Simulation summary

[r2SCAN+rVV10] TeF4 (space group C2221), nonmagnetic calculation: crystal density = 4.62 g/cm3, atomisation energy per atom = 3.46 eV per atom; vs measured: TeF4 (orthorhombic, P212121): density 4.21 g/cm³ (single crystal, from lattice constants, X-ray diffraction)
[r2SCAN+rVV10] LiInI4 (space group P21/c), (111) surface plane: E_surf = 0.19 J/m²
[HSE06] CuO (space group Cccm): formation energy per atom = -0.61 eV per atom; vs measured: CuO (monoclinic, C2/c): formation enthalpy -0.8152 eV/atom
[r2SCAN] MoCoPt2 (space group Pmma): formation energy per atom = -0.22 eV per atom
[r2SCAN] NaCl-type VH: largest local moment = 0.10 μB, saturation magnetization = 0.10 T, magnitude of the spin polarisation P at the Fermi energy = 8 %
[r2SCAN+U] Sr2ZnCoO4 (space group Cmc21): atomic volume = 14.7 Å^3/atom
[r2SCAN] Co3Sn7 (space group Im-3m): G-modulus = 47 GPa, Young modulus = 124 GPa
[r2SCAN] AuScGeO5 (space group P-1): atomic volume = 13.1 Å^3/atom
[r2SCAN] Co3Ge (space group Fm-3m): energy difference ΔE = E(AFM) − E(FM) with both states in the same structure = 119.2 meV per magnetic atom, change in E_AFM − E_FM per 1% volume expansion = -2.42 meV per magnetic atom, relative volume difference between parallel and antiparallel spin alignments (parallel minus antiparallel) = -1.31 %, ferromagnetic moment size normalised to that in the antiparallel configuration = 1.02
[r2SCAN+U] Cu3O2 (space group Cmmm): largest local moment = 0.65 μB, saturation magnetization = 0.00 T, energy gain of the FM state over the most stable alternative spin configuration = -22 meV per magnetic atom
[r2SCAN] Cr2V2O2(BO4)(PO4) (space group C2): atomic volume = 10.2 Å^3/atom
[r2SCAN+U] NiSO4 (space group Cmcm), (112) surface: ionization potential (IP) = 7.90 eV
[r2SCAN] Co3Ni20B6 (space group Fm-3m): crystal density = 8.48 g/cm3, E_compound − E_competing phases = 28 meV/atom, atomisation energy per atom = 5.15 eV per atom, total density of states (TDOS) at E_F = 0.51 per eV per atom
[r2SCAN] Nb4C3N (space group P63/mmc): formation energy per atom = -0.80 eV per atom
[r2SCAN] HfO2 (space group P42/nmc): formation energy per atom = -3.75 eV per atom; vs measured: HfO2 (phase not stated): formation enthalpy -1113.7 kJ/mol
[r2SCAN] CoB (space group R-3m): G-modulus = 100 GPa, Young modulus = 262 GPa
[r2SCAN] GdBiO3 (space group P63/mmc): theoretical band gap E_g = 2.50 eV; vs measured: GdBiO3 (fluorite-type cubic, Fm-3m): band gap 2.25 eV (powder, UV-Vis diffuse reflectance)
[r2SCAN] KScO2 (space group I-42d): G-modulus = 19 GPa, Young modulus = 50 GPa
[PBEsol] BaCoN (space group Cmcm): largest local moment = 0.99 μB, saturation magnetization = 0.00 T, magnitude of the spin polarisation P at the Fermi energy = 0.00 %, energy gain of the FM state over the most stable alternative spin configuration = -20 meV per magnetic atom
[PBEsol+DMFT at 600 K with J = 0.5 eV and a fixed double counting, paramagnetic] Mn3FeSi6 (space group Pcc2), j: 0.5, double counting: fixed, bands: pbesol, kelvin: 600: paramagnetic DMFT band gap = 0.0 eV, DMFT mass enhancement = 1.90, DMFT-calculated electronic heat capacity coefficient per f.u. = 57.2 mJ/(mol K²), maximum single-axis long-lived local moment of the paramagnetic phase from DMFT = 1.17 μB, highest DMFT-calculated instantaneous local moment along the quantization axis = 2.03 μB
[r2SCAN] RbSmGaH7 (space group P21/c): formation energy per atom = -0.32 eV per atom
[AFQMC on cohesion (with the RPA's size correction)] MgZnO2 (space group Pmc21): AFQMC atomization energy per atom = 4.44 eV per atom, fraction of the cohesive energy due to electron correlation = 34 %
[r2SCAN] LiFe2Ga4 (space group I4/mmm), (110) surface plane: work function = 3.44 eV
[r2SCAN] NaFeO2 (space group R3): largest local moment = 3.56 μB, saturation magnetization = 0.00 T, energy gain of the FM state over the most stable alternative spin configuration = -357 meV per magnetic atom; vs measured: NaFeO2 (R-3m): saturation moment per atom 1.25 μB (in a saturating field, pulsed-field magnetization to 25 T); NaFeO2 (β, Pna21): ordered moment 4.2 μB (for Fe, 290 K)